DFT results

[GGA-PBEsol] AuNi₈ (No. 139): lattice parameter along the a axis = 7.536 Å, c-axis lattice parameter = 3.533 Å
[r2SCAN meta-GGA] Sn₂Cu₂Pd (No. 187), Zn atom occupying a Pd lattice site, 1/6 substitution: lattice parameter along the a axis = 4.443 Å, c-axis lattice parameter = 5.291 Å, average bond length at the dopant site (11 nearest neighbors) = 2.755 Å, relative change in volume per atom = 0.499 %
[GGA-PBEsol] CoFe₆Si (No. 123), Al atom occupying a Si lattice site, 1/4 substitution: lattice parameter along the a axis = 3.945 Å, c-axis lattice parameter = 5.590 Å, average bond length at the dopant site (8 nearest neighbors) = 2.452 Å, relative change in volume per atom = 0.872 %
[r2SCAN meta-GGA] CdGePAs (No. 5), Al atom occupying a Ge lattice site, 1/10 substitution: lattice parameter along the a axis = 8.281 Å, b-axis length = 11.10 Å, c-axis lattice parameter = 5.812 Å, average bond length at the dopant site (4 nearest neighbors) = 2.402 Å, relative change in volume per atom = -0.026 %
[r2SCAN meta-GGA] Cu3AsS4 (P-43m), Ta substituting for As, 1 in 4: lattice parameter along the a axis = 5.267 Å, average bond length at the dopant site (4 nearest neighbors) = 2.306 Å, relative change in volume per atom = 0.621 %
[r2SCAN meta-GGA] Cu3FeS4 (I-42m): lattice parameter along the a axis = 5.218 Å, c-axis lattice parameter = 10.35 Å; vs measured: a = 5.26, c = 10.46 Å (powder X-ray diffraction)
[r2SCAN+rVV10] Mn₂SCl₂ (No. 12), Fe atom occupying a Mn lattice site, 1/12 substitution: lattice parameter along the a axis = 6.288 Å, b-axis length = 3.644 Å, c-axis lattice parameter = 8.789 Å, average bond length at the dopant site (6 nearest neighbors) = 2.510 Å, relative change in volume per atom = -0.624 %
[GGA-PBEsol] Cs2IrBr5 (P4/mmm): lattice parameter along the a axis = 7.481 Å, c-axis lattice parameter = 5.145 Å, ρ_calc = 4.945 g/cm3, average nearest-neighbor distance = 2.796 Å, Ir–neighbour distance averaged over the 6 closest atoms = 2.512 Å